First-principles data

At the r²SCAN level, epsilon-NbN [P63/mmc] shows an average volume per atom of 10.9 Å^3/atom. As measured, NbN (Fm-3m) has a volume of 10.50 Å³/atom (diffraction).
According to r2SCAN+rVV10, Sn9GaIrK4 [I4mm] has an average volume per atom of 35.4 Å^3/atom.
According to r²SCAN, Hf29FeN40 [C2/m] has an average volume per atom of 13.0 Å^3/atom.
According to rev-vdW-DF2, ArHgXe34 [P-6m2] has an average volume per atom of 59.3 Å^3/atom.